Computed values

## Nb2Ag2MgBaO8 [P-3]
MACE-MPA-0 (machine-learned potential) results
elastic constant C44: 21.17 GPa
Poisson's ratio (Hill average): 0.361
longitudinal speed of sound in a polycrystal: 4.473 km/s
transverse speed of sound in a polycrystal: 2.085 km/s
elastic Debye temperature: 281.4 K

## Ca3V2O8 [C2/m], -0.75% uniaxial strain along [010]
r2SCAN results
calculated smallest direct gap: 3.998 eV
measured: unstrained Ca3V2O8 (R3c): optical gap 3.55 eV (powder, UV-vis diffuse reflectance onset)

## AlSiSb [P3m1], +1.5% biaxial strain in the (11-20) plane
r2SCAN results
volume: 26.9 Å³/atom

## Ga2InPdLa [Imm2]
GAM results
density of states within about 0.2 eV of the Fermi level: 0.504 states/eV per atom

## Zr6CBi [R-3]
SevenNet-0 (machine-learned potential) results
volume: 21.9 Å³/atom

## Sn2GeTe6 [R-3]
optPBE-vdW results
remark: doubtful
density of states within about 0.2 eV of the Fermi level: 0.596 states/eV per atom

## CuV3N [Pm-3m]
PBEsol results
bulk modulus: 235 GPa

## Ga3AlIn2Se6 [P-1], P-1 order with 20% unlike pairs
MACE-MPA-0 (machine-learned potential) results
remark: doubtful: it includes the strain energy of another functional's geometry
formation energy: -0.53 eV/atom

## Ti4O5 [I4/m]
PBEsol results
formation energy: -2.88 eV/atom

## CuSi [F-43m]
SCAN results
density of states within about 0.2 eV of the Fermi level: 0.590 states/eV per atom
mean Fermi velocity: 9.201 10⁵ m/s

## CuNiSrSi [P63mc], +1.6% uniaxial strain along [11-20]
PBEsol results
calculated band gap: 0.00 eV

## GeSi2C2Sn [I-4m2]
LDA results
calculated band gap: 0.00 eV

## NiAg4 [Immm], on the lattice of AuAg4
HSE12 results
density of states within about 0.2 eV of the Fermi level: 0.288 states/eV per atom

## SnZrHfTe6 [P3m1], +1.6% biaxial strain in the (11-20) plane
r2SCAN+rVV10 results
volume: 32.6 Å³/atom

## In3Li [Pm-3m]
PBEsol results
volume: 22.4 Å³/atom

## Sr2CoBiO6 [I4/m]
r2SCAN results
remark: doubtful
formation energy: -1.98 eV/atom

## CaFeSi2 [Cmcm]
r2SCAN results
density of states within about 0.2 eV of the Fermi level: 0.590 states/eV per atom
largest spin moment on one atom: 1.781 μB

## MgSrBaS2I2 [Cmcm]
PET-OMat-S (machine-learned potential) results
shear modulus (Hill average): 15.67 GPa
Young's modulus (Hill average): 39.88 GPa
highest zone-centre vibration of the computed cell: 352.7 cm⁻¹
energy relative to the I4mm order: 1.803 meV/atom
Poisson's ratio (Hill average): 0.272
longitudinal speed of sound in a polycrystal: 3.424 km/s

## GaAl8Si [P1]
PBEsol results
density of states within about 0.2 eV of the Fermi level: 0.408 states/eV per atom

## Ca4PS2Cl [I4/mmm]
PBEsol results
lowest optical phonon at the zone centre (negative if imaginary): 111.6 cm⁻¹

## Ti2Hf4SiGe3 [Amm2], -1.2% uniaxial strain along [100]
HSE06 results
density of states within about 0.2 eV of the Fermi level: 0.535 states/eV per atom
energy relative to the unstrained cell: 1.503 meV/atom
uniaxial stress, positive in tension: -2.382 GPa

## Ti8InC4 [I4/m]
PET-OMAD-S (machine-learned potential) results
volume: 13.4 Å³/atom

## ordered MoSe0.25Te1.75 [P3m1], -3.6% biaxial strain in the (0001) plane, other dimensions held
rev-vdW-DF2 results
remark: doubtful: two programs disagree under rev-vdW-DF2
mean electron effective mass: 0.44 m_e

## CIF3 [Cmc21], -1.5% biaxial strain in the (010) plane
HSE06+D3 results
volume: 20.9 Å³/atom